First-principles data

Q: What does HSE06 give for Pu₂O₂Cl in P-3m1, trigonal?
A: The theoretical Eg (direct) is 1.00 eV.

Task: estimate the r2SCAN+U result for PbV(PO₄)₂ in C2/m, monoclinic.
Answer: theoretical Eg (direct) 1.46 eV and theoretical E_gap with SO coupling 1.44 eV

Q: What does r2SCAN+rVV10 give for Cs2SnNb6Cl18 in R-3?
A: The theoretical Eg (direct) is 1.21 eV and the theoretical E_gap with SO coupling is 1.18 eV.

Task: estimate the HSE06 result for KHCO3 in P21/c.
Answer: theoretical Eg (direct) 7.20 eV and theoretical E_gap with SO coupling 7.20 eV

Task: estimate the HSE06 result for Sc₄C₂PH in Cmcm, orthorhombic.
Answer: theoretical Eg (direct) 0.39 eV, theoretical E_gap with SO coupling 0.39 eV and theoretical minimum direct band gap with spin-orbit coupling 0.39 eV

Q: What does r2SCAN+U give for RbSrNpCl₆ in P-31c, trigonal?
A: The theoretical Eg (direct) is 2.93 eV and the theoretical E_gap with SO coupling is 2.76 eV.

Task: estimate the r2SCAN+U+rVV10 result for MnIn₂Br₆Cl₂ in C2/m, monoclinic.
Answer: theoretical Eg (direct) 2.67 eV

Q: What does HSE06 give for MgTiRhIn in F-43m, cubic?
A: The theoretical Eg (direct) is 1.62 eV and the theoretical E_gap with SO coupling is 0.79 eV.

Task: estimate the HSE06 result for CaAu₂(SO₄)₄ in C2/m, monoclinic.
Answer: theoretical Eg (direct) 3.65 eV, theoretical E_gap with SO coupling 3.70 eV and theoretical minimum direct band gap with spin-orbit coupling 3.73 eV

Task: estimate the r2SCAN result for Ca₂PbSi₃O₉ in P-1, triclinic.
Answer: theoretical Eg (direct) 4.96 eV and theoretical E_gap with SO coupling 4.60 eV

Task: estimate the HSE06 result for Cs₂ThMo₃O₁₂ in Pnnm, orthorhombic.
Answer: theoretical Eg (direct) 5.08 eV, theoretical E_gap with SO coupling 5.03 eV and theoretical minimum direct band gap with spin-orbit coupling 5.05 eV

Task: estimate the HSE06 result for andradite (Ca₃Fe₂Si₃O₁₂).
Answer: theoretical Eg (direct) 3.97 eV

Q: What does HSE06 give for CuC₃₂N₈Cl₁₆ in C2/m, monoclinic?
A: The theoretical Eg (direct) is 1.34 eV.

Q: What does HSE06 give for Ba3Pa2O5N2 in I4/mmm?
A: The theoretical Eg (direct) is 3.35 eV, the theoretical E_gap with SO coupling is 3.12 eV and the theoretical minimum direct band gap with spin-orbit coupling is 3.12 eV.

Task: estimate the HSE06 result for SrPbCdO₄ in P2/m, monoclinic.
Answer: theoretical Eg (direct) 2.29 eV, theoretical E_gap with SO coupling 2.08 eV and theoretical minimum direct band gap with spin-orbit coupling 2.29 eV

Q: What does r2SCAN+U give for Sr₂CrO₄ in Pnma, orthorhombic?
A: The theoretical Eg (direct) is 1.63 eV.
When Sr2CrO4 (I4/mmm) is measured, the band gap is 0.3 eV (film, in-plane optical conductivity).